| compound | symmetry | method | result | expt. |
|---|---|---|---|---|
| LuNb3O6 | P6322 | DFT-r2SCAN | crystal density 7.32 g cm⁻³; energy relative to competing phases -25 meV atom⁻¹; cohesive energy per atom 7.03 eV per atom | - |
| Rb2Ba3Mo3Re2O20 | I41/a | DFT-r2SCAN | crystal density 4.98 g cm⁻³; energy relative to competing phases 11 meV atom⁻¹; cohesive energy per atom 5.68 eV per atom | - |
| Al3CrO6 | R3 | DFT-r2SCAN | crystal density 4.32 g cm⁻³; energy relative to competing phases 21 meV atom⁻¹; cohesive energy per atom 6.20 eV per atom | - |
| GaAs (gallium arsenide) | P4<sub>2</sub>/mnm | DFT-r2SCAN | crystal density 5.00 g cm⁻³; energy relative to competing phases 85 meV atom⁻¹; cohesive energy per atom 3.22 eV per atom | GaAs (F-43m): density = 5.32 g/cm³ (semi-insulating), cohesive energy = 3.34 eV per atom (with the zero-point energy taken out) |
| CuGeSiP<sub>3</sub> | Cc | DFT-r2SCAN | crystal density 3.86 g cm⁻³; energy relative to competing phases 0 meV atom⁻¹; cohesive energy per atom 3.97 eV per atom | - |
| CaBi<sub>2</sub>O<sub>6</sub> (calcium bismuth oxide) | P-31m | DFT-r2SCAN | crystal density 6.94 g cm⁻³; energy relative to competing phases 28 meV atom⁻¹; cohesive energy per atom 4.11 eV per atom | - |
| KSm<sub>2</sub>AsS<sub>2</sub> | P-3m1 | r2SCAN+rVV10 | crystal density 4.99 g cm⁻³; energy relative to competing phases 10 meV atom⁻¹ | - |
| Y<sub>4</sub>AgGe<sub>2</sub>Si<sub>3</sub> | R-3m | DFT-r2SCAN | crystal density 5.20 g cm⁻³; energy relative to competing phases 51 meV atom⁻¹; cohesive energy per atom 4.86 eV per atom; DOS at E<sub>F</sub> 0.33 per eV per atom | - |
| intermetallic Sc<sub>2</sub>Ni<sub>4</sub>Al<sub>3</sub> | Cmce | DFT-r2SCAN | crystal density 5.22 g cm⁻³; energy relative to competing phases 53 meV atom⁻¹; cohesive energy per atom 4.75 eV per atom; DOS at E<sub>F</sub> 0.55 per eV per atom | - |
| Pt2SnGe | P-6m2 | DFT-r2SCAN | crystal density 12.84 g cm⁻³; energy relative to competing phases 53 meV atom⁻¹; cohesive energy per atom 5.11 eV per atom; DOS at E<sub>F</sub> 0.39 per eV per atom | - |
| Rb<sub>3</sub>LiZn<sub>2</sub>Mo<sub>4</sub>O<sub>16</sub> | I-42d | DFT-r2SCAN | crystal density 4.10 g cm⁻³; energy relative to competing phases -1 meV atom⁻¹; cohesive energy per atom 5.04 eV per atom | - |
| intermetallic KScPt<sub>3</sub> | P4mm | r2SCAN+rVV10 | crystal density 8.96 g cm⁻³; energy relative to competing phases 76 meV atom⁻¹; cohesive energy per atom 5.52 eV per atom; DOS at E<sub>F</sub> 0.68 per eV per atom | - |
| BaSc6Ir6Al2Sb2 | P-4m2 | DFT-r2SCAN | crystal density 9.19 g cm⁻³; energy relative to competing phases 36 meV atom⁻¹; cohesive energy per atom 5.87 eV per atom; DOS at E<sub>F</sub> 0.10 per eV per atom | - |
| Sr<sub>3</sub>CuAsTe<sub>2</sub> | P6<sub>3</sub>/mmc | r2SCAN+rVV10 | crystal density 5.20 g cm⁻³; energy relative to competing phases 52 meV atom⁻¹; cohesive energy per atom 4.10 eV per atom | - |
| La2MnTiO6 | P21/c | r2SCAN+U | crystal density 6.19 g cm⁻³; energy relative to competing phases -24 meV atom⁻¹ | - |
| Pt4CuBe2 | I4/mmm | DFT-r2SCAN | crystal density 16.33 g cm⁻³; energy relative to competing phases 5 meV atom⁻¹; cohesive energy per atom 5.43 eV per atom; DOS at E<sub>F</sub> 0.33 per eV per atom | - |